Computed values

Calculations on Fe2 Mg1 O3 (No. 12) (at p = 1.5 GPa) with r²SCAN+rVV10 (remark: not the ground state) yield a net magnetic moment μ of 0.00 μB per atom.

Calculations on Co2 Mn1 Pd1 (No. 99) with AM05+SOC yield a net magnetic moment μ of 1.82 μB per atom.

Calculations on Te2 V1 (No. 164) (+3.6% [1-100]/[0001] shear strain) with HISS yield a net magnetic moment μ of 0.55 μB per atom.

Calculations on Hf1 Pt1 Re1 Se6 (No. 156) (constrained to the HfZrPtSe6 lattice) with rVV10 yield a net magnetic moment μ of 0.11 μB per atom.

When unstrained SrFeO3 (Pm-3m) is measured, the saturation moment per atom is 0.7 μB (in a saturating field, 4 K, pulsed-field magnetization along [111]). With LDA+SOC, we obtain for cubic perovskite SrFeO3 (Pm-3m) (+3% biaxial strain in the (110) plane, other dimensions held) a net magnetic moment μ of 0.69 μB per atom.

With r²SCAN+SOC, we obtain for B1 Co1 (No. 194) (constrained to the IrB lattice) (remark: doubtful: the run may have ended in a false, metastable or unconverged electronic or spin state) a net magnetic moment μ of 0.44 μB per atom.

With r²SCAN+SOC, we obtain for Al1 Co2 Ni1 (No. 123) (at p = 3 GPa) a net magnetic moment μ of 0.77 μB per atom.

Calculations on Cu2 Ge1 O6 Sn1 (No. 25) with PBEsol+D3(BJ) (remark: not the ground state) yield a net magnetic moment μ of 0.12 μB per atom.

Calculations on HfSc2Mn3Ge3 (Amm2) with HSE12s yield a net magnetic moment μ of 1.21 μB per atom.

With GGA-PBEsol, we obtain for N4 Ti1 V1 Zr2 (No. 65) (constrained to the HfZr2TiN4 lattice) a net magnetic moment μ of 0.14 μB per atom.

Calculations on TiV2S3Se3 (P3m1) with HSE06+D3(BJ) yield a net magnetic moment μ of 0.23 μB per atom.

Calculations on Ca1 Cr1 La2 O6 (No. 148) with r2SCAN meta-GGA yield a net magnetic moment μ of 0.20 μB per atom.

Calculations on Fe2 I6 Pb1 (No. 12) (constrained to the PbMn2I6 lattice) with HSE06 hybrid DFT yield a net magnetic moment μ of 0.89 μB per atom.

Calculations on Co5 Rh1 (No. 123) with r²SCAN+rVV10 yield a net magnetic moment μ of 1.71 μB per atom.

When unstrained Fe3 Ge1 (cubic L1_2 (ε1), Pm-3m) is measured, the saturation moment per atom is 1.65 μB (0 K). Calculations on Fe3 Ge1 (No. 221) (uniaxial [111] strain of -3%, laterally clamped) with GGA-PBEsol yield a net magnetic moment μ of 1.53 μB per atom.

With vdW-DF2, we obtain for CsNdO2 (R-3m) (at 2 GPa) a net magnetic moment μ of 0.75 μB per atom.